First-principles data

compound  symmetry  case  method  remark  result  lab value
NaLuRuH6  F-43m  Lu-site Hf, site fraction 1/4  r²SCAN0  -  computed largest energy gap near the Fermi level 4.065 eV; computed E_LUMO − E_HOMO 0.000 eV  -
Sc4InAlN6  Pmm2  neutral vacant N site (site 2 of 6), 48 atoms per supercell  EV93  -  computed largest energy gap near the Fermi level 0.640 eV; computed E_LUMO − E_HOMO 0.000 eV  -
InPS2Se2  P1  Zn substituting for In, 1 in 6  WC  -  computed largest energy gap near the Fermi level 1.866 eV; computed E_LUMO − E_HOMO 0.000 eV  -
Na2AgP  Cmcm  Na-site Ca, site fraction 1/16  hybrid DFT (HSE06)  -  computed largest energy gap near the Fermi level 1.237 eV; computed E_LUMO − E_HOMO 0.000 eV  -
Al2B2P3Sb  R3m  -  hybrid DFT (HSE06)  -  computed largest energy gap near the Fermi level 1.236 eV; computed E_LUMO − E_HOMO 1.236 eV  -
KYSiS4  P2_1  Y-site Hf, site fraction 1/4  DFT (PBEsol)  -  computed largest energy gap near the Fermi level 2.314 eV; computed E_LUMO − E_HOMO 0.086 eV  -
CsCuC2  P4_2/mmc  -  DFT (r2SCAN)  -  computed largest energy gap near the Fermi level 1.809 eV; computed E_LUMO − E_HOMO 1.809 eV  -
Hf5SSe9  P1  P substituting for Se (site 7 of 9), 1 in 18  TASK  -  computed largest energy gap near the Fermi level 1.156 eV; computed E_LUMO − E_HOMO 0.000 eV  -
CaWO4  P2/c  Ca-site Sr, site fraction 1/4  DFT (r2SCAN)  -  computed largest energy gap near the Fermi level 3.830 eV; computed E_LUMO − E_HOMO 3.830 eV  -
La2CrO6  C2/c  O-site N (site 3 of 3), site fraction 1/24  DFT (PBEsol)  doubtful  computed largest energy gap near the Fermi level 0.609 eV  undoped La2CrO6 (C2/c): band gap 2.39 eV (powder, diffuse reflectance absorption edge)
chalcopyrite MgSiAs2  -  -  DSH  -  computed largest energy gap near the Fermi level 1.937 eV; computed E_LUMO − E_HOMO 1.937 eV  band gap 1.83 eV
GdSeO3Cl  Pnma  O-site F (2-fold site), site fraction 1/12  hybrid DFT (HSE06)  doubtful  computed largest energy gap near the Fermi level 2.319 eV  -